(121) ordered Cd0.5Zn0.5GeP2 surface (space group I-4)
functional: r²SCAN
specific surface energy: 0.82 J m⁻²

InSnTe (space group R-3m)
functional: r²SCAN
shear modulus G: 12 GPa
Young's modulus E: 30 GPa

ZnBeSi2N4 (space group Pc)
functional: HSE06+D3
calculated energy band gap: 6.24 eV

Bi3Te2Se2 (space group C2/m)
functional: r2SCAN+rVV10
cell volume per atom: 32.8 Å³/atom

(110) ZrRu3C surface (space group Pm-3m)
functional: r²SCAN
specific surface energy: 2.86 J m⁻²

tetragonal garnet CaGeO3
functional: r²SCAN
bulk elastic modulus: 129 GPa
experimental value: bulk modulus = 124 GPa (garnet)

Y2NiIn2Sn4 (space group Cmmm)
functional: r²SCAN
cell volume per atom: 24.1 Å³/atom

Ca7LaF16 (space group Fm-3m)
functional: PBE0
cell volume per atom: 14.1 Å³/atom

Ba3Sb2O (space group Pbam)
functional: r2SCAN+rVV10
total magnetic moment per atom: 0.00 μB/atom

LiYI4 (space group P2/m)
functional: r²SCAN
cell volume per atom: 39.3 Å³/atom

lithium niobate-type MgTiO3
functional: r2SCAN+rVV10
bulk elastic modulus: 181 GPa
experimental value: MgTiO3 (R-3): bulk modulus = 161 GPa (single crystal, high-pressure single-crystal X-ray diffraction)

Mg2SiO4 (space group Pbam)
functional: HSE06
heat of formation: -2.76 eV/atom
experimental value: Mg2SiO4 (forsterite, Pnma): formation enthalpy = -2174.4 kJ/mol (298 K, assessed for consistency with phase equilibria)